Measurements on TlInTe2 (I4/mcm) at ambient pressure find a = 8.494 Å. Calculations on TlSe-type thallium indium telluride (at 1.5 GPa) with r²SCAN yield a lattice constant a of 8.466 Å, a lattice constant c of 7.192 Å, a density of 7.402 g/cm³, a mean distance to the nearest neighbour of 3.011 Å, a shortest distance from In to its first shell of neighbours of 2.819 Å and a longest distance from In to its first shell of neighbours of 2.819 Å. With PBEsol, we obtain for Ir4Bi4Se3S (R3) a longitudinal speed of sound in a polycrystal of 4.315 km/s, a transverse speed of sound in a polycrystal of 2.418 km/s and an elastic Debye temperature of 293.1 K. Calculations on Sr6SeSTe4 (C2/m) with r²SCAN yield a static permittivity of 10.9. Calculations on orthorhombic Pb3CdSeTe3 (Amm2) with PBEsol yield an energy of formation of -0.36 eV/atom. With r²SCAN+D4, we obtain for monoclinic Zn3HgS3Se (Pm) a hole mass (harmonic mean over directions) of 0.363 m_e. Calculations on orthorhombic MgTiZnGa (Pmmm) with PET-MAD-S 1.6 (machine-learned potential) (remark: without LO-TO splitting) yield a top optical phonon of 319 cm-1. Calculations on SrFeIrSe6 (P312) with PBEsol yield an energy of formation of -0.48 eV/atom. Calculations on monoclinic SnSiO4 (P2/c) with PBEsol yield a computed band gap of 2.61 eV.